Calculated properties

PBE+D3(BJ) run on zinc monoxide [No. 129] finished: atomic volume = 13.4 Å^3/atom [observed: ZnO (P63mc): volume = 11.90 Å³/atom (298 K, diffraction)]
DFT (r2SCAN) run on Y2GeHfO7 [No. 8] finished: elastic Debye temperature θD = 374.3 K
DFT (LDA) run on B20 manganese silicide finished: atomic volume = 10.9 Å^3/atom [observed: volume = 11.84 Å³/atom (diffraction)]
MACE-MPA-0 (machine-learned potential) run on ZrSiGe2S8 [No. 71] finished: wavenumber of the lowest-lying optical phonon at the Brillouin zone centre (negative if imaginary) = -217.7 cm⁻¹
DFT-PBE run on barium aluminum niobate [No. 123] (remark: doubtful) finished: direction-averaged hole mass mh (harmonic mean) = 1.488 m_0
DFT (r2SCAN) run on CeC3O6H3 [No. 160], under biaxial strain of -1% in the (0001) plane finished: net spin moment = 0.08 μB per atom
DFT (LDA) run on PtAg2 [I4/mmm] finished: theoretical band-gap energy = 0.00 eV
AM05 run on HfGeSi2O8 [No. 44], under biaxial strain of +1% in the (001) plane finished: electron band mass = 0.37 m_0
DFT-PBEsol run on smithsonite (ZnCO3) [R-3c], at 10 GPa finished: electron band mass = 0.72 m_0
MACE-MPA-0 (machine-learned potential) run on Sr2HfSnS6 [No. 164] finished: C11 = 46.61 GPa, C12 = 58.12 GPa, C13 = 10.95 GPa, C33 = 92.36 GPa, C44 = -31.01 GPa
DFT-PBE run on alpha-sodium vanadium trioxide, under biaxial strain of -1% in the (001) plane (remark: doubtful) finished: direction-averaged hole mass mh (harmonic mean) = 4.828 m_0
DFT (r2SCAN) run on SnSiO4 [No. 65], [001], [010] shear strain component = +2.25% finished: wavenumber of the lowest-lying optical phonon at the Brillouin zone centre (negative if imaginary) = 150.4 cm⁻¹, average high-frequency dielectric constant = 3.744, static refractive index n(0) averaged over directions = 1.935
PBE+D3(BJ) run on CdZnSe2 [No. 156], at a pressure of 6 GPa finished: theoretical band-gap energy = 0.92 eV [observed: CdZnSe2 (alloy, F-43m) at ambient pressure: band gap = 2.1 eV (experimental value quoted from Adachi's 2009 compilation)]
MACE-MPA-0 (machine-learned potential) run on CoZnO2 [R-3m], started as R-3m (remark: not the ground state) finished: E − E(P3m1) = 89.74 meV atom⁻¹
HSEsol run on SbNbO4 [No. 65], at a pressure of 8 GPa (remark: doubtful: the step to a band edge, which was taken from another method's bands, may not hold here) finished: theoretical band-gap energy = 0.60 eV [observed: SbNbO4 (Pna21) at ambient pressure: band gap = 3.1 eV (powder)]
DFT-PBEsol run on zinc-blende aluminum monophosphide [No. 216], under biaxial strain of -1% in the (001) plane finished: density ρ = 2.377 g/cc, mean nearest-neighbour (NN) spacing = 2.361 angstrom, shortest center-to-vertex distance in the P coordination polyhedron = 2.361 angstrom, longest P bond length in the first coordination shell = 2.361 angstrom, out-of-plane strain normal to (001) = 1.019 % [observed: unstrained AlP (F-43m): density = 2.38 g/cm³ (298 K)]